Calculated properties

Experiment gives K2HN3C3O3 (Cmcm) an optical gap of 4.94 eV (UV absorption cut-off edge).
Q: What does HSE06 hybrid DFT give for K2HN3C3O3 (space group Cmcm, No. 63)?
A: The computed widest gap near the Fermi level is 5.980 eV and the computed gap between filled and empty levels is 5.980 eV.

Q: What does r2SCAN meta-GGA give for the point defect Si_Al (site 2 of 2) in scandium aluminum nitride Sc5Al3N8 (space group P4mm, No. 99) (8.33% Si)?
A: The computed widest gap near the Fermi level is 0.795 eV and the computed gap between filled and empty levels is 0.000 eV.

When undoped Cu2ZnGeS4 (orthorhombic, Pmn21) is measured, the band gap is 2.2 eV.
Q: What does HSE06 hybrid DFT give for the point defect Ga_Zn in wurtzite-stannite CZGS (25% Ga)?
A: The computed widest gap near the Fermi level is 1.270 eV and the computed gap between filled and empty levels is 0.000 eV.

Task: estimate the HSE06 hybrid DFT result for the point defect V_Cl^{0} in francium potassium chloride FrKCl2 (space group R-3m, No. 166) (28-atom cell).
Answer: computed widest gap near the Fermi level 4.705 eV, computed gap between filled and empty levels 0.282 eV, net spin moment of the cell 1 μB and largest spin moment on one atom 0.031 μB

Q: What does HISS give for the point defect Na_Li in RbLiMoO4 (rubidium lithium molybdate) (space group Cc, No. 9) (1 in 4)?
A: The computed widest gap near the Fermi level is 7.164 eV and the computed gap between filled and empty levels is 7.164 eV.

Q: What does GW (G0W0 from r2SCAN) give for Cd4Hg2Se5Te (space group Cm, No. 8)?
A: The computed widest gap near the Fermi level is 0.435 eV and the computed gap between filled and empty levels is 0.435 eV.

Experimentally, HgS (F-43m) has an optical gap of 0.54 eV (film, absorption edge from transmission and reflection).
Q: What does HSE06 hybrid DFT give for the point defect O_S in β-mercuric sulfide (space group F-43m, No. 216) (3.7% O)?
A: The computed widest gap near the Fermi level is 0.337 eV and the computed gap between filled and empty levels is 0.337 eV.

Q: What does HSE06 hybrid DFT give for the point defect H_i^{0} in beryllium cadmium mercury selenide BeCdHg6Se8 (space group P-42m, No. 111) (32-atom cell)?
A: The computed widest gap near the Fermi level is 0.516 eV and the computed gap between filled and empty levels is 0.000 eV.

Q: What does DD-RSH-CAM give for K2LiAlH6 (space group Fm-3m)?
A: The computed widest gap near the Fermi level is 4.551 eV and the computed gap between filled and empty levels is 4.551 eV.

Q: What does M08-HX give for the point defect O_N (next to 2 Fe) in actinium iron nitride Ac2FeN3 (space group Immm, No. 71) (1 in 18)?
A: The computed widest gap near the Fermi level is 2.034 eV and the computed gap between filled and empty levels is 0.000 eV.

Task: estimate the HSE06 hybrid DFT result for the point defect Zn_i^{0} in magnesium cadmium zinc oxide MgCdZnO3 (space group P63mc, No. 186) (48-atom cell).
Answer: computed widest gap near the Fermi level 0.576 eV and computed gap between filled and empty levels 0.000 eV

Task: estimate the HSE06 hybrid DFT result for Zn substituting for Cu in K4Cu2SbBi (space group Amm2) (1 in 8).
Answer: computed widest gap near the Fermi level 0.877 eV and computed gap between filled and empty levels 0.000 eV

Q: What does HSE06 hybrid DFT give for the point defect P_O (14-fold site) in La3SiN3O2 (space group Fmm2, No. 42) (1 in 8)?
A: The computed widest gap near the Fermi level is 2.233 eV, the computed gap between filled and empty levels is 0.000 eV, the net spin moment of the cell is 0.999 μB and the largest spin moment on one atom is 0.126 μB.

Task: estimate the r2SCAN+SOC result for In6AlP2As5 (space group R3m, No. 160).
Answer: computed widest gap near the Fermi level 0.412 eV and computed gap between filled and empty levels 0.412 eV

Task: estimate the GW (G0W0 from r2SCAN) result for the point defect Se_Ga in spinel zinc gallate (space group Fd-3m, No. 227) (1 in 8).
Answer: computed widest gap near the Fermi level 2.229 eV and computed gap between filled and empty levels 2.229 eV

Task: estimate the HSE06 hybrid DFT result for the point defect Mg_Al (next to 4 As) in In3Al2As4Sb (space group C2, No. 5) (1 in 6).
Answer: computed widest gap near the Fermi level 0.782 eV and computed gap between filled and empty levels 0.000 eV

Q: What does HSE06 hybrid DFT give for the point defect Mg_Li in lithium calcium antimonide LiCaSb (space group Pnma, No. 62) (1 in 8) (remark: doubtful)?
A: The computed widest gap near the Fermi level is 0.928 eV.

Q: What does OFR2 give for a neutral O vacancy (site 3 of 4) in Mg7ZnO8 (space group P4/mmm) (32-atom cell)?
A: The computed widest gap near the Fermi level is 1.768 eV and the computed gap between filled and empty levels is 1.768 eV.

Q: What does DD-RSH-CAM give for LiH2AsOF6 (space group Imma, No. 74)?
A: The computed widest gap near the Fermi level is 12.16 eV and the computed gap between filled and empty levels is 12.16 eV.

Measurements on undoped Ag5SbS4 (stephanite, Cmc21) find a band gap of 1.62 eV (powder, diffuse reflectance spectroscopy).
Task: estimate the HSE06 hybrid DFT result for the point defect Mg_Sb in stephanite (Ag5SbS4) (1 in 4).
Answer: computed widest gap near the Fermi level 1.416 eV

Q: What does DFT-LDA give for the point defect Te_As in K3BAs2 (space group C2/c, No. 15) (1 in 8) (remark: doubtful)?
A: The computed widest gap near the Fermi level is 0.674 eV.

Task: estimate the HSE06 hybrid DFT result for Ti substituting for Y (site 2 of 2) in La3Y2ScO9 (space group Cm) (1 in 4).
Answer: computed widest gap near the Fermi level 2.951 eV, computed gap between filled and empty levels 1.931 eV, net spin moment of the cell 1 μB and largest spin moment on one atom 0.641 μB

Q: What does HSE06+D3(BJ) give for Cl substituting for Te (site 5 of 7) in Bi2Sb4S2Te7 (space group P3m1) (1 in 21)?
A: The computed widest gap near the Fermi level is 0.278 eV and the computed gap between filled and empty levels is 0.000 eV.

Task: estimate the r2SCAN+D3(BJ) result for the point defect Ga_Zn in monoclinic zinc tungstate (1 in 4).
Answer: computed widest gap near the Fermi level 3.287 eV and computed gap between filled and empty levels 0.000 eV

Task: estimate the PBEsol0 result for the magnesium lead tin selenide Mg2PbSnSe4 (space group Pmm2, No. 25).
Answer: computed widest gap near the Fermi level 1.737 eV and computed gap between filled and empty levels 1.737 eV

Experiment gives Cd0.25Zn0.75S (alloy, P63mc) a band gap of 3.2 eV (film, optical absorption).
Q: What does HSE06 hybrid DFT give for the point defect As_S (next to 2 Cd and 2 Zn) in cadmium zinc sulfide CdZn3S4 (space group P-4m2, No. 115) (6.25% As)?
A: The computed widest gap near the Fermi level is 1.884 eV and the computed gap between filled and empty levels is 0.000 eV.

Task: estimate the HSE06 hybrid DFT result for Ca substituting for Y in CsYZnTe3 (space group Cmcm) (1 in 6).
Answer: computed widest gap near the Fermi level 2.108 eV and computed gap between filled and empty levels 0.000 eV

Q: What does r2SCAN meta-GGA give for the point defect Se_P in GaAl2PSb2 (space group Cm, No. 8) (1 in 6)?
A: The computed widest gap near the Fermi level is 0.984 eV and the computed gap between filled and empty levels is 0.000 eV.

Experimentally, BaMnO3 (hexagonal, P63/mmc) has an ordered moment of 3 μB (for Mn, 1.8 K).
Task: estimate the B1WC result for BaMnO3 (space group R3m).
Answer: computed widest gap near the Fermi level 3.385 eV, computed gap between filled and empty levels 3.385 eV and largest spin moment on one atom 2.792 μB

Q: What does DD-PBE0 give for InGa2Al3Sb6 (space group Cm)?
A: The computed widest gap near the Fermi level is 0.789 eV and the computed gap between filled and empty levels is 0.789 eV.

Task: estimate the GW (G0W0 from r2SCAN) result for a neutral O interstitial in In6AlP5Sb2 (space group P1) (28-atom cell).
Answer: computed widest gap near the Fermi level 1.015 eV and computed gap between filled and empty levels 1.015 eV

As measured, BaZrO3 (cubic perovskite, Pm-3m) has a band gap of 5.3 eV.
Task: estimate the Hartree-Fock result for BaZrO3 (BZO) (space group I4/mcm, No. 140) (remark: doubtful).
Answer: computed widest gap near the Fermi level 13.14 eV and computed gap between filled and empty levels 13.14 eV